Formula & Space group & System & measured & Theory & Result \\
\hline
Ru2AlSi & P4/mmm & - & - & HSE06 & DOS within ~0.4 eV of E$_F$ 0.284 states/eV per atom \\
orthorhombic Sc$_{14}$HfTi & Amm2 & neutral interstitial C, 32 atoms per supercell & - & PBEsol & DOS within ~0.4 eV of E$_F$ 1.545 states/eV per atom \\
monoclinic GaNbO$_4$ & P2/c & - & GaNbO4 (C2): volume 12.59 Å³/atom (diffraction) & r2SCAN & volume 10.6 Å3/atom \\
Ta5Se2 & I4/mmm & sheet, 2 layers & - & LDA & DOS within ~0.2 eV of E$_F$ 0.687 states/eV per atom \\